Calculated properties

tetragonal Br4 In2 O1 Ti1 in P4mm was studied in r2SCAN meta-GGA, where its atomic volume equals 29.1 Å^3/atom. Within r2SCAN+rVV10, CaZrF6 in P42/m is found to have an atomic volume of 12.5 Å^3/atom. orthorhombic Cr1 O8 Ti3 in Cmmm was studied in r2SCAN meta-GGA, where its atomic volume equals 10.2 Å^3/atom. Within HSE06 hybrid DFT, Ag2HgO2 in P41212 is found to have a computed min. direct gap of 1.46 eV, a D$_{calc}$ of 8.63 g/cm^3 and an E$_{hull}$ (compound itself excluded from the hull) of 9 meV/atom. Within r2SCAN meta-GGA, orthorhombic Al4 Gd1 Ni1 in Cmcm is found to have a largest atomic magnetic moment of 7.12 μ_B and a magnitude of the spin polarisation of the Fermi-level density of states of 0.0 %. orthorhombic Al1 F2 H1 O1 in Cmm2 was studied in r2SCAN meta-GGA, where its atomic volume equals 11.4 Å^3/atom. monoclinic Ce1 Si2 Tc1 in P2$_1$/m was studied in GGA-PBE, where its largest atomic magnetic moment equals 0.41 μ_B, its μ$_{0M}$ equals 0.08 T, its magnitude of the spin polarisation of the Fermi-level density of states equals 20 % and its ferromagnetic stabilization energy relative to the lowest competing magnetic order equals 3 meV per magnetic atom. Within r2SCAN meta-GGA, rhombohedral Eu1 O2 Rb1 in R-3m is found to have a shear modulus of 43 GPa and an E of 109 GPa. Ca2FeSbO6 in P21/m was studied in r2SCAN+U, where its computed bandgap equals 2.66 eV. Within r2SCAN meta-GGA, rhombohedral Al2 Cd1 Se4 in R-3m is found to have a computed bandgap of 1.18 eV. In experiments on Al2 Cd1 Se4 (I-4), the band gap is 3.08 eV (13 K, optical energy gap). LiCuTiBr6 in P1 was studied in HSEsol, where its computed min. direct gap equals 2.02 eV and its D$_{calc}$ equals 4.40 g/cm^3. Within r2SCAN+rVV10, orthorhombic Al2 Se4 Sr1 in Cccm is found to have a D$_{calc}$ of 4.09 g/cm^3, an E$_{hull}$ (compound itself excluded from the hull) of -74 meV/atom and an atomization energy per atom of 4.36 eV/atom. Within r2SCAN meta-GGA, tetragonal Al3 Co8 Nb4 Si1 in I4/mmm is found to have a largest atomic magnetic moment of 1.27 μ_B, a μ$_{0M}$ of 0.51 T, a magnitude of the spin polarisation of the Fermi-level density of states of 99 % and a ferromagnetic stabilization energy relative to the lowest competing magnetic order of 161 meV per magnetic atom. Within HSE06 hybrid DFT, tetragonal H2 K1 La1 N2 in I4/mcm is found to have a formation enthalpy of -0.56 eV/atom. cuprite Cu$_2$O was studied in DD-r2SCANH with spin-orbit coupling, where its DD-r2SCANH minimum direct gap minus fundamental gap equals 0.00 eV. Within GGA-PBE, monoclinic In1 K1 S4 Sn1 in P2/m is found to have a net magnetization of 0.00 μB/atom.